DFT results

We ran r2SCAN+rVV10 on orthorhombic Pb3Si5 [Pmm2] (ε_biax = +2% in the (001) plane) and found that its volume is 27.0 Å³ per atom.
When Ga4AlPAs4 [R3m] (+1% biaxial strain in the (0001) plane) is calculated with GFN1-xTB (tight binding), the volume is 23.5 Å³ per atom.
When spinel titanium(IV) sulfide is calculated with GFN1-xTB (tight binding), the volume is 18.8 Å³ per atom. Measurements on TiS2 (C2/m) find a volume of 39.12 Å³/atom (diffraction).
When zinc-blende hafnium monocarbide [F-43m] is calculated with DFT (PBEsol) (remark: doubtful), the volume is 15.6 Å³ per atom.